First-principles data

According to DFT-r2SCAN, hexagonal Laves phase Be₂Mo has a Drude plasma frequency of 3.79 eV, a root-mean-square Fermi velocity of 4.12 ×10⁵ m/s, a ρ_0λ product of 15.5 ×10⁻¹⁶ Ω m², a minimum plasma energy ħω_p of 3.37 eV, a largest principal plasma frequency of 4.51 eV and a ρ_0λ along the best axis of 11.4 ×10⁻¹⁶ Ω m².
At the DFT-r2SCAN level, AgGe₂Y₂ [P4/mbm, no. 127] shows a 11 component of the elastic stiffness tensor in Voigt notation of 119 GPa, a 12 component of the elastic stiffness tensor in Voigt notation of 62.3 GPa, a 13 component of the elastic stiffness tensor in Voigt notation of 61.6 GPa, a 33 component of the elastic stiffness tensor in Voigt notation of 156 GPa, a 44 component of the elastic stiffness tensor in Voigt notation of 70.6 GPa and a 66 component of the elastic stiffness tensor in Voigt notation of 56.0 GPa.
According to DFT-r2SCAN, TiPd9Zn2 [P4/mmm] has a volume-normalized absorption cross section of a small nanosphere in water (400–700 nm) of 12 μm²/μm³ and a volume-normalized absorption cross section of a small nanosphere in water (700–1350 nm) of 4.1 μm²/μm³.
At the DFT-r2SCAN level, In₆Mg₇ [R-3m, no. 166] shows an ε_2^inter(0.5 eV) of 237, an ε_2^inter(0.75 eV) of 100, an ε_2^inter(1 eV) of 55, an ε_2^inter(1.25 eV) of 37, an ε_2^inter(1.5 eV) of 23 and an ε_2^inter(2 eV) of 12.
According to DFT-r2SCAN, Al₅GaNi₆ [Cmmm, no. 65] has a V_zz(Ga) of -0.08 ×10²¹ V/m², an asymmetry parameter η of the Ga EFG tensor of 0.61, an absolute value of eQV_zz/h at the gallium nucleus of 0.332 MHz and a highest-frequency Ga NQR line of 0.176 MHz.
As measured, Ni (Fm-3m) has a longitudinal speed of sound of 5480 m/s (polycrystal, unmagnetized), a transverse speed of sound of 3 km/s (approximate), a mean speed of sound of 3.367 km/s (Debye average of CRC Handbook measured speeds) and a Debye temperature of 450 K (face-centered cubic, calorimetric, low-temperature specific heat). At the DFT-r2SCAN level, Ni [Fm-3m] (remark: metallic, and in good metals electrons carry most of the heat) shows a Wiedemann–Franz estimate of the electron thermal conductivity in PBEsol at 300 K of 430 W m⁻¹ K⁻¹, a ratio of bulk to shear moduli (K/G) of 2.02, a longitudinal wave velocity of 6.27 km s⁻¹, a shear wave velocity of 3.42 km s⁻¹, an average elastic wave velocity v_m of 3.81 km s⁻¹, a T_D of 518 K and a glass limit of κ_lat of 1.5 W m⁻¹ K⁻¹.
At the DFT-r2SCAN level, Al₃FeGe₂La₃ [P-62m, no. 189] shows a (ρλ)_max (worst transport axis) of 277 ×10⁻¹⁶ Ω m².
According to DFT-r2SCAN, F₉NaNp₂ [Pnma, no. 62] has a formation energy of -3.87 eV per atom.
According to DFT-r2SCAN, U2V2O11 [P21/c] has an electron effective mass along the c axis of 1.3 m0, an electron mass parallel to the b-axis of 5.1 m0 and an effective mass of electrons normal to the (100) plane of 40 m0.
At the DFT-r2SCAN level, FeMn₄Zr₅ [P4/mmm, no. 123] shows a net magnetic moment μ of 1.16 μ_B/atom.
At the DFT-r2SCAN level, Sc2HfRh [Cmcm] shows a N(E_F) including spin-orbit coupling of 0.89 per eV per atom and a cohesive energy with SOC of 5.30 eV per atom.
According to DFT-r2SCAN, Ga₃IrLa₂ [Cm, no. 8] has a g(E_F) of 0.59 per eV per atom.
According to r2SCAN+rVV10, PaSe₄Sr₂ [Pbam, no. 55] has a Pa 6d electron count per atom (filled states) of 2.4, a Pa 5f electron count per atom (filled states) of 1.8, a barycentre of the filled part of the Pa 5f band referenced to the valence band edge E_v of -1.00 eV, a Se 4p electron count per atom (filled states) of 4.9 and a barycentre of the filled part of the Se 4p band referenced to the valence band edge E_v of -3.03 eV.
According to DFT-r2SCAN, Fe₂NRuZn [P4/mmm, no. 123] has an absolute value of eQV_zz/h at the nitrogen nucleus of 0.232 MHz and a highest-frequency N NQR line of 0.174 MHz.
At the r2SCAN+rVV10 level, ordered NaSn₀.₅Ge₀.₅Se₂ [Pmn2₁, no. 31] shows an average Bader volume of Na of 10.1 Å3, an average Bader volume of Sn of 30.6 Å3, an average Bader volume of Ge of 15.9 Å3 and an average Bader volume of Se of 39.7 Å3.
According to r2SCAN+rVV10, RbSe₂V [Fddd, no. 70] has a volume per atom of 30.3 A^3/atom.